VCr4GaGe2 (I4/mcm) | r2SCAN meta-GGA | heat of formation -0.13 eV per atom
potassium palladium arsenide KPdAs3 (#63) | HSEsol | heat of formation -0.28 eV per atom
Gd3Ni2 (P-4c2) | GGA-PBE | highest magnetic moment on any atom 6.97 μ_B | magnetization 0.00 T | magnitude of the spin polarization at the Fermi level 0.0 % | E(lowest non-FM order) − E(FM) -1 meV per magnetic atom [expt.: Gd3Ni2 (C2/m): net moment = 4.2 μB/atom (at 5 K, by magnetisation, on a polycrystal)]
lanthanum iridium silicide La2Ir3Si3 (#119) | GGA-PBE | mean atomic volume 19.3 Å³ per atom